Simulation summary

compound & space group & system & method & remark & result & measured \\
\hline
tetragonal MnAgAl2 (110) & P4/mmm & 5.9 Å film & DFT-PBEsol & doubtful & electronic DOS in a window of about ±0.2 eV centered on the Fermi energy 0.540 states/eV per atom; spin polarization ratio near the Fermi energy -23.85 % & - \\
Y3NiIn5 & P-62m & (10-10) surface, 6.4 Å film & DFT-HSE06 & doubtful & electronic DOS in a window of about ±0.2 eV centered on the Fermi energy 0.659 states/eV per atom & - \\
ZrSi2 & C2/c & Au substituting for Si (next to 4 Si and 4 Zr), 1 in 20 & DFT-r2SCAN & - & lattice parameter along the a axis 3.704 Å; length of lattice vector b 14.89 Å; lattice constant c 3.672 Å; average distance from the dopant site to its 8 nearest neighbors 2.758 Å; volumetric strain based on volume per atom 0.749 % & - \\
orthorhombic NbW3Mo2 (110) & Imma & 6.1 Å film & HISS & - & electronic DOS in a window of about ±0.2 eV centered on the Fermi energy 0.616 states/eV per atom & - \\
trigonal BaLa2Se3 (10-10) & P-3m1 & 11.3 Å film & DFT-r2SCAN & - & theoretical VBM–CBM gap 0.0 eV & - \\
Ge2N2O & Cmc21 & - & optB88-vdW & doubtful: it includes the strain energy of another functional's geometry & formation energy from the elements -0.6 eV per atom & - \\
tetragonal MnRu4FeGa2 & P4/mmm & point defect Zn(Ga) (site 1 of 2), 1 in 8 & r2SCAN+rVV10 & doubtful: the average over energy may be far from the value at the Fermi level itself, and can even change the other way & spin polarization ratio near the Fermi energy 59.64 % & - \\
post-perovskite MgGeO3 & Cmcm & Ni substituting for Ge, 1 in 6 & SOGGA11 & - & ΔE_sub 3.2 eV & - \\
triclinic NbReS4 & P-1 & - & rVV10 & - & lowest zone-center optical phonon frequency (negative if imaginary) 87.02 cm^-1 & - \\
perovskite YScO3 (001) & - & 10.8 Å film & HSE12 & doubtful: it includes the strain energy of another functional's geometry & surface formation energy 1.5 J m-2 & - \\
Mn3Ga2Al & Cmmm & (100) surface, 3.8 Å film & DFT-PBEsol & - & surface formation energy 1.9 J m-2 & - \\
alpha-AgAlO2 & - & point defect Ir(Al), 1 in 7 & DFT-HSE06 & - & theoretical largest gap near EF 1.994 eV; theoretical energy separation between the highest filled and lowest empty states 1.994 eV & undoped AgAlO2 (3-layer polytype, R-3m): band gap 3.2 eV (powder, diffuse reflectance) \\